DFT results

When a nanosheet of hafnium nitride iodide (under an in-plane biaxial strain of +1%) is calculated with HSEsol, the ionization potential (IP) is 5.75 eV.

When trigonal HfTi2Mo3N6 (space group No. 156) is calculated with PBE (remark: doubtful: it includes the strain energy of another functional's geometry), the ΔE_f is -0.93 eV per atom.

When CuC2N2Se2 (space group P-1) is calculated with PBE+D3(BJ), the volume per atom is 18.4 Å^3/atom.

In the lab, Na3Bi (monolayer (single triple layer), (001) oriented, P63/mmc) shows a band gap of 0.44 eV (monolayer, film, 5 K, scanning tunnelling spectroscopy). We ran HSE06+D3(BJ) on cubic sodium bismuthide (pressurized to 2 GPa) and found that its theoretical band gap is 0.40 eV.

We ran PBEsol on orthorhombic AgAlSeS (space group No. 24) and found that its lowest optical phonon frequency at Γ (imaginary shown as negative) is 12.40 cm-1, its ε_∞ (isotropic average) is 6.709 and its direction-averaged n(0) is 2.590.

We ran PET-OMAD-S (machine-learned potential) on orthorhombic In2AlP2Sb (space group No. 44) ((100) in-plane biaxial strain of +0.75%) and found that its volume per atom is 26.6 Å^3/atom.

We ran MACE-MPA-0 (machine-learned potential) on tetragonal Hf4CN3 (space group No. 139) (pressurized to 12 GPa) and found that its volume per atom is 11.3 Å^3/atom.

Experiment gives SrTiO3 (Pm-3m) a band gap of 3.1 eV (perovskite, indirect). When cubic perovskite strontium titanate is calculated with GW (G₀W₀@LDA), the theoretical band gap is 3.47 eV.

Measurements on GaAs (F-43m) find a band gap of 1.42 eV (298 K, direct). We ran GW (G₀W₀@PBE) on WZ gallium arsenide and found that its theoretical band gap is 1.27 eV.

We ran PBE+U on GdAuAs (space group Pnma) and found that its a is 7.071 Å, its lattice parameter b is 4.193 Å and its cell length c is 8.791 Å.

When W2Ta2Ge3Si5 (space group Pm) is calculated with SevenNet-0 (machine-learned potential) (remark: without LO-TO splitting), the highest phonon wavenumber at q = 0 (without LO–TO splitting) is 299 cm-1.

Measurements on SnO (Cmc21) at ambient pressure find a volume of 19.88 Å³/atom (diffraction). When orthorhombic tin monoxide (space group No. 36) (pressurized to 4 GPa) is calculated with LDA (remark: doubtful), the volume per atom is 15.1 Å^3/atom.

We ran PET-OMat-S (machine-learned potential) on hexagonal Pd2Ga (space group No. 189) and found that its lowest optical phonon frequency at Γ (imaginary shown as negative) is 69.79 cm-1.

We ran r2SCAN on hexagonal LiCaPb (space group No. 187) and found that its ΔE_f is -0.60 eV per atom.

We ran PET-MAD-S 1.6 (machine-learned potential) on rhombohedral AsRuO3 (space group No. 160) ((0001) in-plane biaxial strain of +0.8%) and found that its strain energy per atom is 0.945 meV per atom and its ⟨σ_∥⟩ (tension positive) is 1.437 GPa.

We ran PBE on rhombohedral IrCo3Si4 (space group No. 146) ((0001) in-plane biaxial strain of -1%) and found that its strain energy per atom is 2.939 meV per atom and its ⟨σ_∥⟩ (tension positive) is -3.982 GPa.

We ran SCAN on tetragonal FeAuGa2 (space group No. 123) (remark: doubtful: it includes the strain energy of another functional's geometry) and found that its ΔE_f is 0.01 eV per atom.

When cubic cesium silver indium bromide (with the lattice vectors of Cs2AgBiBr6) is calculated with PET-OMat-S (machine-learned potential), the second-order elastic constant C11 is -14.74 GPa, the second-order elastic constant C12 is 27.75 GPa and the second-order elastic constant C44 is 6.90 GPa.

When trigonal ordered In0.375Ga0.625Te0.375Se0.625 (space group No. 156) ((0001) in-plane biaxial strain of +3%) is calculated with PBE+D3(BJ), the strain along the (0001) plane normal is -2.222 %.

When monoclinic HfTa2Nb3C6 (space group No. 8) ((100) in-plane biaxial strain of +3%, no out-of-plane cell relaxation) is calculated with PBEsol, the average nearest-neighbor distance is 2.261 Å, the shortest Ta–neighbor distance in the first coordination shell is 2.245 Å and the d_max from Ta to its first coordination shell is 2.289 Å.

When orthorhombic ordered Cd0.5Hg0.5Se0.5Te0.5 (space group No. 25) is calculated with Stillinger-Weber (force field), the volume per atom is 30.8 Å^3/atom.

When tetragonal TiWCr2C2 (space group No. 99) ([110] axis strained uniaxially by +1.5%) is calculated with PBEsol, the theoretical band gap is 0.00 eV.

We ran HSE06 on InBAl2N4 (space group P3m1) and found that its theoretical direct band gap is 2.315 eV.

When CoCu (space group P-6m2) (+1.6% uniaxial strain along [11-20]) is calculated with PET-OMat-S (machine-learned potential), the volume per atom is 11.4 Å^3/atom.